First-principles data

compound; space group; system; method; cell volume per atom [Å^3/atom]; experiment
CaPtSi; P4/nmm; -; LDA; 19; -
CoNi₃Cu₈; P3̄m1; -; EAM (force field); 12; -
MoW₂Ru₉; P3̄m1; -; HSE06; 14; -
Hg2SnGeAs4; I-42m; -; r2SCAN+SOC; 27; -
HfGe5N8; I-4; -; r2SCAN+D3(BJ); 12; -
Rh2GaSi2; C2/m; -; r2SCAN; 15; -
CuSn₄; Ccce; +2% [010] uniaxial strain; r2SCAN; 24; -
RbNaCdSnS₄; I4̄; -; LDA; 25; -
Cr₄Ru; I4/m; (001) in-plane biaxial strain of -2%; r2SCAN; 12; -
CoRu₃; C2/m; -; PBEsol; 13; -
strontium nitride (Sr₃N₂); R3̄c; -; PBEsol; 22; -
MgSrPdAg; R3m; -; r2SCAN+D3(BJ); 24; -
Lu₂InS; R3̄m; -; HSE06; 23; -
post-perovskite calcium tin oxide; -; +1% [100] uniaxial strain; PET-OMat-S+D3(BJ) (machine-learned potential); 12; unstrained CaSnO3 (Pm-3m): volume = 10.97 Å³/atom (diffraction)
Rb₂AgZrOF₅; I4mm; -; sX-LDA; 17; -
C54 titanium disilicide; -; (100) in-plane biaxial strain of -1.6%; r2SCAN+rVV10; 14; unstrained TiSi2 (Fddd): volume = 14.14 Å³/atom (diffraction)